First-principles data

At the GGA-PBEsol level, AuCuTlRbI4 [C2, no. 5] (uniaxially strained by +1% along [100]) shows a strain energy per atom of 0.244 meV atom⁻¹ and an axial stress under uniaxial loading (tensile positive) of 0.207 GPa.

At the GGA-PBEsol level, OsO2 [Pa-3, no. 205] shows a mean atomic volume of 10 Å3/atom. Experimentally, OsO2 (P42/mnm) has a volume of 10.75 Å³/atom (diffraction).

According to r²SCAN, MgInGa4S8 [F-43m] has a mean atomic volume of 20 Å3/atom.

According to r²SCAN, Al5P2AsSb2 [I-4m2, no. 119] (remark: without LO-TO splitting) has a highest-frequency Γ mode without LO–TO splitting of 425 cm^-1.

According to r²SCAN, SnCdZnMgSe4 [I-4, no. 82] has an electron effective mass of 0.52 m₀.

At the HSE level, Sr2Au3Pb [R-3m] (on the lattice of Sr2Au3Ge) shows a lowest zone-center optical phonon frequency (negative if imaginary) of 43.30 cm^-1.

At the r2SCAN+rVV10 level, ScY5Se3S3 [Cm, no. 8] shows an E_f of -2.2 eV/atom.

According to rVV10, In4SSe3Te2 [R3m, no. 160] (remark: without LO-TO splitting) has a highest-frequency Γ mode without LO–TO splitting of 221 cm^-1.